DFT results

P3Cl (Cmc21, no. 36) by SevenNet-l3i5+D3(BJ) (machine-learned potential) (remark: doubtful: it relaxed to a cell whose proportions differ from the given one's by over 8%) → ΔHf 0.1 eV atom⁻¹
In2Al2PSb3 (R3m, no. 160) by PBEsol → ΔHf -0.1 eV atom⁻¹
GaIn3As2PSb (Pm, no. 6) by BEEF-vdW → ΔHf -0.2 eV atom⁻¹
BeZnSe2 (I-42d, no. 122) by SCAN (remark: doubtful: it includes the strain energy of another functional's geometry) → ΔHf -0.9 eV atom⁻¹
SrCu4P2 (R-3m) by HSE06 → ΔHf -0.5 eV atom⁻¹
1T-MoTe2 (P-3m1) by RPA@PBEsol (remark: doubtful: it includes the strain energy of another functional's geometry) → ΔHf -0.1 eV atom⁻¹; vs measured: MoTe2 (P21/m): formation enthalpy -84 kJ/mol (powder, 298.15 K, quoted from O'Hare and Hope)
TaNbSi2C4 (P3m1, no. 156) by MS-PBEl → ΔHf 0.0 eV atom⁻¹
Co5Al2 (R-3m) by HSE06 (remark: doubtful) → ΔHf -0.4 eV atom⁻¹
AlRuGa (Pmmm, no. 47) by SevenNet-l3i5 (machine-learned potential) → ΔHf -0.5 eV atom⁻¹
Cs2KLaI6 (Fm-3m) by HSE06 → ΔHf -1.8 eV atom⁻¹
Ca3TaN3 (Cmcm, no. 63) by LDA (remark: doubtful: it includes the strain energy of another functional's geometry) → ΔHf -1.4 eV atom⁻¹
ScPtPd2 (P4/mmm, no. 123) by MACE-MPA-0 (machine-learned potential) → ΔHf -0.9 eV atom⁻¹
TlInSeCl6 (I-4) by AM05 (remark: doubtful: it includes the strain energy of another functional's geometry) → ΔHf -0.6 eV atom⁻¹
Ta2WAl (Fm-3m, no. 225) by PET-OMAD-S (machine-learned potential) → ΔHf 0.0 eV atom⁻¹
CaYSb (P4/nmm, no. 129) by PBEsol → ΔHf -0.9 eV atom⁻¹
MnP-type PdSn by r²SCAN → ΔHf -0.5 eV atom⁻¹